DFT results

Ta3GaC2 (P63/mmc) | DFT-r2SCAN | average volume per atom: 13.1 Å3/atom
Zn3GeN (Pm-3m) | r2SCAN+SOC | average volume per atom: 14.1 Å3/atom
ordered Si0.5Sn0.5 (P-6m2), -1% biaxial strain in the (0001) plane | GFN1-xTB (tight binding) | average volume per atom: 26.9 Å3/atom
AcGaF6 (R-3m), at 12 GPa | r2SCAN+SOC | average volume per atom: 11.7 Å3/atom
1T-SnSe2 (P-3m1), +1.5% biaxial strain in the (0001) plane | rev-vdW-DF2 | average volume per atom: 26.6 Å3/atom; vs measured: unstrained SnSe2 (P-3m1): volume 25.64 Å³/atom (diffraction)
HfZrGe2O8 (Cm), at 5 GPa | DFT-PBEsol | average volume per atom: 11.9 Å3/atom
GaAlNAs (P3m1) | r2SCAN-L | average volume per atom: 16.3 Å3/atom
Li2MgCdAs2 (P-4m2) | DFT-PBEsol | average volume per atom: 19.7 Å3/atom